At the DD-RSH-CAM level, N incorporated on the O sublattice in rhombohedral yttrium oxide fluoride (R-3m) shows a free-to-bound emission linewidth at 300 K (electron capture in charge state 0) of 0.71 eV. Experimentally, MgMo2O7 (P21/c) has a volume of 15.68 Å³/atom (diffraction). According to r2SCAN, MgMo2O7 (magnesium dimolybdate) (P2_1/c) has a volume per atom of 15.8 Å3/atom. At the r2SCAN+rVV10 level, a (100)-oriented AlScSr2Se5 surface (Cmc2_1) (outermost layer AlScSr2Se5, subsurface AlScSr2Se5, from the bulk band edges) shows a conduction band minimum below the vacuum level of 3.35 eV. According to r2SCAN with HSE06 band edges, Mg incorporated on the In sublattice in ordered In0.5Al0.5P (P-4m2) (in the growth environment that most promotes this defect) has a defect formation energy of the +1 charge state for EF at the valence band edge of 1.93 eV, a defect formation energy of the 0 charge state for EF at the valence band edge of 1.38 eV and a defect formation energy of the -1 charge state for EF at the valence band edge of 1.45 eV. According to r2SCAN, a (011)-oriented Sc3GeS2 surface (Immm) (outermost layer Sc, subsurface Ge) has a workfunction of 3.14 eV. According to HSE06, Li incorporated on the Ca sublattice in CaB4S7 (Pmn2_1) (remark: further charges may be stable) has a (0/-) level relative to the valence band maximum of 0.39 eV and a (0/-) level's depth below the conduction band minimum of 3.38 eV. According to r2SCAN+rVV10 with HSE06 band edges, a S-site vacancy in AuLaSrSe2S (Cmcm) (remark: further charges may be stable) has an E_ZPL (electron capture, initial charge +2) of 1.38 eV, a reorganisation energy λ for electron capture by a centre of charge +2 of 0.53 eV, a ⟨ħω⟩ (e⁻ capture, initial q = +2) of 11 meV, a lower bound on the Huang–Rhys factor S for electron capture in charge state +2 of 47.5, a classical barrier for electron capture by multiphonon emission at a center of charge +2 of 0.34 eV and a free-to-bound emission peak (radiative electron capture, initial q = +2) of 0.85 eV. According to HSE06, Si incorporated on the N sublattice in Ba(N3)2 (barium diazide) (P2_1/m) (reduced coordinates (0.35, 0.25, 0.89), position 2e) has a (0/-) level relative to the valence band maximum of 2.43 eV and a (0/-) level's depth below the conduction band minimum of 2.66 eV. According to HSE06, Al incorporated on the Be sublattice in wurtzite beryllium selenide (P6_3mc) has a (+/-) level relative to the valence band maximum of 3.39 eV and a (+/-) level's depth below the conduction band minimum of 0.73 eV. At the r2SCAN level, a (102)-oriented Co2Si3 surface (P-4c2) (outermost layer Si, subsurface Si and Si) shows a workfunction of 4.76 eV. At the HSE06 level, Zn migration by the vacancy mechanism in MgO (Fm-3m) (rock-salt, on Mg's site, paired with a vacancy of Mg, charge -2) (remark: 1 of the search's elastic bands or relaxations gave no result, which could hide a lower path) shows a 3D migration energy barrier Em of 1.97 eV and an energy at the top of the highest solute-atom jump of 1.15 eV. According to r2SCAN, a (0001)-oriented Tl3Dy5 surface (P6_3/mcm) (outermost layer half a plane of Dy, subsurface Dy3Tl3) has a surface energy per unit area of 1.02 J/m².